DFT results

r2SCAN run on tetragonal AlTiN2 (P4/mmm) finished: mean linear thermal expansion at 300 K = 8.0 ppm/K, mean linear thermal expansion from 300 to 1000 K = 9.9 ppm/K, fully quasi harmonic thermal expansion at 300 K = 8.3 ppm/K, electrons part of thermal expansion = 0.1 ppm/K, mean Gruneisen parameter at 300 K = 1.96, thermal pressure at 300 K = 6.4 MPa/K
r2SCAN run on orthorhombic Cu3AsSe2S2 (Fmm2), 300 K finished: lattice thermal conductivity = 3.8 W/(m K), isotopically pure lattice thermal conductivity = 3.8 W/(m K), lattice thermal conductivity in 100 nm grains = 2.0 W/(m K), lattice thermal diffusivity = 1.9 mm²/s, isochoric heat capacity = 1.97 MJ/(m³ K), heat capacity weighted anharmonic linewidth percent of frequency = 3.2
r2SCAN run on LuYO3 (P63/mmc) finished: strongest infrared line = 262 cm-1, strongest infrared line's intensity = 1871 km/mol, total infrared intensity = 3946 km/mol, highest polar longitudinal frequency = 653 cm-1
r2SCAN run on farringtonite Mg3(PO4)2 (P2_1/c), 600 K finished: lattice thermal conductivity within one 100 nm grain (a) = 4.1 W/(m K), lattice thermal conductivity within one 100 nm grain (b) = 2.5 W/(m K), lattice thermal conductivity within one 100 nm grain (c) = 3.6 W/(m K)
r²SCAN with spin–orbit coupling run on BaPbO3 (Imma), holes (remark: The undoped crystal's own electrons and holes change the coefficient by 10 μV/K or more up to 10¹⁸ per cm³ at 300 K, up to 10²⁰ at 600 K and up to 10²⁰ at 900 K, and the second set's often at heavier doping and lower temperature too. Those values, of which some even have their sign reversed, hang on the gap, and on giving electrons and holes the same relaxation time. r2SCAN usually makes a gap too narrow. HSE06 gives these bands a gap of 0.49 eV) finished: Seebeck coefficient at 300 K (doping 1e+18 per cm³) = 558 μV/K, Seebeck coefficient at 300 K (doping 1e+19 per cm³) = 420 μV/K, Seebeck coefficient at 300 K (doping 1e+20 per cm³) = 232 μV/K, Seebeck coefficient at 300 K (doping 1e+21 per cm³) = 102 μV/K
r2SCAN run on monoclinic LaAg3P2S8 (C2/c) finished: rms displacement at 298 K (Ag, a) = 0.161 Å, rms displacement at 298 K (Ag, b) = 0.181 Å, rms displacement at 298 K (Ag, c) = 0.166 Å, rms displacement at 298 K (La, a) = 0.130 Å, rms displacement at 298 K (La, b) = 0.112 Å, rms displacement at 298 K (La, c) = 0.111 Å
PBEsol run on monoclinic Ni5Ge3 (C2/c) finished: resistivity rise at 300 K = 0.36 % per K, resistivity at 77 K = 6.1 μΩ cm, resistivity of 8nm wire along best of three axes at 300 K = 46 μΩ cm, current weighted mean free path at 300 K = 4.2 nm, Drude lifetime at 300 K = 11 fs, electronic thermal conductivity by Wiedemann Franz at 300 K = 21 W/(m K)
r²SCAN+rVV10 run on tetragonal In2AsP (P-4m2), 300 K finished: lattice thermal conductivity = 38 W/(m K), isotopically pure lattice thermal conductivity = 38 W/(m K), lattice thermal conductivity in 100 nm grains = 8.0 W/(m K), lattice thermal diffusivity = 26 mm²/s, isochoric heat capacity = 1.44 MJ/(m³ K), heat capacity weighted anharmonic linewidth percent of frequency = 0.82
r²SCAN+U run on tetragonal NiAl2O4 (P4_122) finished: highest mode slope = 4.8 cm-1/GPa, highest mode Gruneisen parameter = 1.35, least Gruneisen parameter of modes from 50 cm-1 = 0.34, bulk modulus = 228 GPa
r2SCAN run on hexagonal HfMoAs (P-62m) finished: electron phonon coupling lambda = 0.36, three lowest branches share of lambda = 17 %, superconducting temperature = 0.11 K, superconducting temperature anisotropic = 0.21 K, superconducting temperature by McMillan's formula = 0.13 K, superconducting temperature by Allen and Dynes formula = 0.13 K
r²SCAN+U run on rhombohedral CoSn(BO3)2 (R-3), 600 K finished: cubic forces at classical thermal displacements percent of harmonic = 18, four phonon percent of heat carrying phonons scattering = 8, tunnelling percent of conductivity = 5
r2SCAN run on triclinic MgGe2O5 (P-1), 600 K finished: median free path (heat carriers) = 14 nm, median speed (heat carriers) = 3.8 km/s, median lifetime (heat carriers) = 3.5 ps
r²SCAN with spin–orbit coupling run on K2CuNbSe4 (Fddd) finished: undoped carriers of each sign (900 K) = 6.4e+15 per cm³
r2SCAN run on rhombohedral Ca2Zr7O16 (R-3) finished: energy of formation = -3.7 eV per atom
r²SCAN+rVV10 run on hexagonal K2Se2 (P-62m) (remark: without LO-TO splitting) finished: top optical phonon = 268 cm⁻¹
r²SCAN+U run on Cr2WF8 (P-1), at 300 K finished: median speed (heat carriers along the worst direction) = 1.8 km/s, median lifetime (heat carriers along the worst direction) = 3.7 ps
r2SCAN run on tetragonal ScNi4As2 (P4_2/mnm) (remark: without LO-TO splitting) finished: top optical phonon = 300 cm⁻¹
r2SCAN run on Ta6S (P-1), at 300 K finished: median free path (heat carriers) = 60 nm, median speed (heat carriers) = 2.2 km/s, median lifetime (heat carriers) = 26 ps
r²SCAN+rVV10 run on stannite-type Cu2ZnSiTe4, 600 K finished: median free path (heat carriers) = 67 nm, median speed (heat carriers) = 2.1 km/s, median lifetime (heat carriers) = 32 ps
r2SCAN run on Zn2Ti3O8 (P4332) finished: highest polar longitudinal frequency = 790 cm-1
r²SCAN and r²SCAN+rVV10 run on AlPS4 (P222) (remark: signs depend on the cell's orientation) finished: Pockels coefficient (r52) = 0.39 pm/V, Pockels coefficient (r41) = 0.16 pm/V, Pockels coefficient (r63) = 0.12 pm/V
r2SCAN run on HgAl2S4 (I-4) finished: strongest Raman line = 213 cm-1, strongest Raman line percent of area = 46, strongest Raman line efficiency = 1200 ×10⁻⁹ per cm per sr, total Raman efficiency = 2500 ×10⁻⁹ per cm per sr, mean electronic permittivity = 5.26
r²SCAN+rVV10 run on 2H β-GaSe finished: thermal expansion at 300 K (a) = 8.4 ppm/K, thermal expansion at 300 K (b) = 8.4 ppm/K, thermal expansion at 300 K (c) = 12.1 ppm/K [lab value: GaSe (P-6m2): linear thermal expansion coefficient 9.1 10⁻⁶/K (single crystal, in the basal plane, 300 K, Aliev 1972), linear thermal expansion coefficient 10.8 10⁻⁶/K (single crystal, along c, 300 K, Aliev 1972)]
r²SCAN+rVV10 run on monoclinic GeSbP (Pm), 300 K finished: frequency below which heat is carried (50%) = 45 cm-1, frequency below which heat is carried (90%) = 119 cm-1